DFT results

1. orthorhombic PdGa (space group Pnma, No. 62): PET-OMat-S (machine-learned potential) V/N 15.8 Å³ per atom [measured: PdGa (P213): volume = 14.68 Å³/atom (295 K, diffraction)]
2. RhCoNi2Pt2 (space group Cm): r2SCAN meta-GGA V/N 13.0 Å³ per atom
3. tetragonal Ca₂Ni₄AgAs₃ (space group P-4m2, No. 115): DFT (PBEsol) K_0 114 GPa
4. rhombohedral Rh₂RuAl₄ (space group R3m, No. 160): r2SCAN meta-GGA volumetric mass density 6.831 g/cc, average nearest-neighbour interatomic distance 2.550 Å, lattice parameter along the a axis 2.817 Å, c 44.02 Å, mean distance d_avg of the 12 nearest atoms from the Rh site 2.699 Å
5. triclinic MnWCr₁₀ (space group P-1, No. 2): HSE06 hybrid DFT V/N 11.5 Å³ per atom
6. rhombohedral Al₃NO₇ (space group R3m, No. 160): r2SCAN meta-GGA formation energy from the elements -2.21 eV/atom
7. rhombohedral silver(I) oxide (Ag₂O) (space group R-3m, No. 166), +3.6% biaxial strain in the (0001) plane: vdW-DF2 theoretical band-gap energy 0.00 eV [measured: unstrained Ag2O (Pn-3m): band gap = 1.2 eV (approximate value)]
8. trigonal ZnSnCl₆ (space group P312, No. 149): DFT (PBEsol) c13 26.44 GPa, c33 74.96 GPa, c44 17.33 GPa, ν (Hill average) 0.304, longitudinal sound velocity v_l (polycrystalline) 4.158 km s⁻¹, v_t (polycrystal) 2.208 km s⁻¹
9. monoclinic magnesium orthogermanate (Mg₂GeO₄) (space group C2/m, No. 12): CAM-B3LYP lowest photon energy hν with α ≥ 10 μm⁻¹ 8.968 eV, reflectance R at λ = 589 nm 5.701 %, index of refraction n for 589 nm light 1.627, imaginary part of the refractive index at 589 nm 0.000, index of refraction n for 193 nm light 1.730, imaginary part of the refractive index at 193 nm 0.000 [measured: Mg2GeO4 (spinel, Fd-3m): refractive index = 1.768 (at 589 nm)]
10. monoclinic Hf₄Pt₃Au (space group Pm, No. 6): r2SCAN+rVV10 V/N 18.8 Å³ per atom
11. trigonal Ta₂TiGe₃C₆ (space group P3m1, No. 156): r2SCAN meta-GGA formation energy from the elements 0.16 eV/atom
12. orthorhombic CrRuTe (space group Cmcm, No. 63), at 4 GPa: optB86b-vdW V/N 18.4 Å³ per atom
13. orthorhombic DyTi₂InGa₃ (space group Fmm2, No. 42), +5.4% shear strain between [001] and [010]: DFT (PBEsol) mean density of states in a window of roughly ±0.2 eV centred on E_F 1.773 states/eV per atom, spin polarization near E_F -54.00 %, largest on-site spin moment 4.712 μ_B, shear component of the stress tensor 2.144 GPa
14. rhombohedral Be₂Cd₃S₄Te (space group R3m, No. 160): r2SCAN meta-GGA formation energy from the elements -0.72 eV/atom
15. tetragonal vanadium mononitride (VN) (space group I4₁md, No. 109): PBEsol+DMFT largest persistent d-electron local moment in the paramagnet 0.000 μ_B, largest unscreened (instantaneous) d-shell local moment 1.671 μ_B
16. Pb4SnS4Te (space group I4mm), +0.5% uniaxial strain along [100]: DFT (PBEsol) elastic strain energy 0.098 meV/atom, uniaxial stress (tension positive) 0.247 GPa
17. W3CrO12 (space group Cm), at 10 GPa: DFT (PBEsol) (remark: doubtful) CBM effective mass 0.45 m0
18. monoclinic Fe₂Co₃Ni₄ (space group C2/m, No. 12): r2SCAN meta-GGA V/N 10.9 Å³ per atom
19. rhombohedral PdPbF₆ (space group R-3m, No. 166): DFT (PBEsol) (remark: without LO-TO splitting) maximum zone-center phonon frequency (no LO-TO splitting) 569 1/cm
20. SrCaSnPbTe4 (space group P2/m), +2% uniaxial strain along [010]: MVS CBM effective mass 0.28 m0
21. monoclinic PtNiGe₂ (space group Pm, No. 6): r2SCAN meta-GGA theoretical band-gap energy 0.00 eV
22. hexagonal ordered Mo₀.₅W₀.₅S₂ (space group P-6m2, No. 187): HSE06 hybrid DFT lowest photon energy hν with α ≥ 10 μm⁻¹ 2.316 eV, reflectance R at λ = 589 nm 38.85 %, index of refraction n for 589 nm light 4.307, imaginary part of the refractive index at 589 nm 0.086, index of refraction n for 193 nm light 2.183, imaginary part of the refractive index at 193 nm 2.626
23. orthorhombic SrLi₂Pt (space group Cmcm, No. 63): SOGGA mean density of states in a window of roughly ±0.2 eV centred on E_F 0.300 states/eV per atom
24. orthorhombic Sr₂CaNSb (space group Imma, No. 74): SevenNet-0+D3(BJ) (machine-learned potential) maximum zone-centre phonon frequency ω_max of the modelled cell 352.8 1/cm
25. orthorhombic Rb₂SnSb₂ (space group Ibam, No. 72): BEEF-vdW V/N 46.2 Å³ per atom
26. rhombohedral Ag₉Al₅Cd (space group R3, No. 146): r2SCAN meta-GGA V/N 18.4 Å³ per atom
27. orthorhombic dicyanogen (C₂N₂) (space group Pbca, No. 61), at 2 GPa: HSE06+D3 CBM effective mass 1.73 m0
28. monoclinic SrCr₂O₅ (space group P2₁/m, No. 11), on the lattice of SrV2O5: HISS (remark: doubtful) theoretical band-gap energy 2.96 eV
29. tetragonal Ti₃Pt₄Bi₄ (space group I-42m, No. 121), +2% biaxial strain in the (100) plane, other dimensions held: GW (G0W0 from HSE06) theoretical direct band gap 1.208 eV
30. SnGeSc4S8 (space group R3m): PET-MAD-S 1.6 (machine-learned potential) V/N 23.2 Å³ per atom
31. hexagonal zinc telluride (ZnTe) (space group P6₃mc, No. 186), -1% biaxial strain in the (0001) plane: PET-OMat-S (machine-learned potential) V/N 29.1 Å³ per atom [measured: unstrained ZnTe (F-43m): volume = 28.22 Å³/atom (diffraction)]
32. AgAuCaO2 (space group C2/c): mBJ theoretical direct band gap 2.081 eV